Calculations on Mg2SnS2Te (P3m1) with SCAN yield a calculated band gap of 0.69 eV. With DD-RSH-CAM, we obtain for Sr5CaO6 (No. 12) a calculated band gap of 6.27 eV. With DFT-HSE06, we obtain for ordered Pd2Ge0.5Si0.5 (No. 123) a calculated band gap of 0.00 eV. Calculations on C52H32N6 (P-1) (at 1 GPa) with HSE06+D3 yield a calculated band gap of 2.32 eV. With GW (G₀W₀@HSE06), we obtain for orthorhombic calcium fluoride a calculated band gap of 11.95 eV. As measured, CaF2 (Fm-3m) has an optical gap of 11.2 eV (VUV reflectance). Calculations on MgBe3Se4 (No. 215) with B1WC yield a calculated band gap of 3.57 eV. Calculations on ZrSeS (P-4m2) (-0.5% uniaxial strain along [100]) with N12 yield a calculated band gap of 0.00 eV. In experiments on unstrained ZrSeS (alloy, P-3m1), the band gap is 1.32 eV (optical absorption). Calculations on MgZn2S3 (No. 20) with DFT (LDA) yield a calculated band gap of 2.24 eV. With CAM-B3LYP, we obtain for C10H10F4N2Zn (P21/c) a calculated band gap of 6.53 eV. With MN12-L, we obtain for MgBi2O6 (No. 162) a calculated band gap of 1.03 eV. Experimentally, MgBi2O6 (P42/mnm) has an optical gap of 1.61 eV (diffuse reflectance). Calculations on AgCuSnTe3 (No. 11) (uniaxial strain ∥ [100]: +1.6%) with HLE17 yield a calculated band gap of 0.00 eV. Calculations on AgCu2AlTe4 (I-42m) with r2SCAN+rVV10 yield a calculated band gap of 0.00 eV. With PBE0, we obtain for europium hydride chloride (No. 129) (uniaxial strain ∥ [110]: -0.5%) a calculated band gap of 2.67 eV. Calculations on Ir7RhNi2 (No. 156) with r2SCAN+SOC yield a calculated band gap of 0.00 eV. Calculations on NbNO5 (P4/nmm) with DFT-HSE06 yield a calculated band gap of 3.79 eV. With PBE0-1/3, we obtain for Xe (Fm-3m) a calculated band gap of 8.73 eV. As measured, Xe (solid, Fm-3m) has a band gap of 9.32 eV (4.2 K, exciton absorption series limit).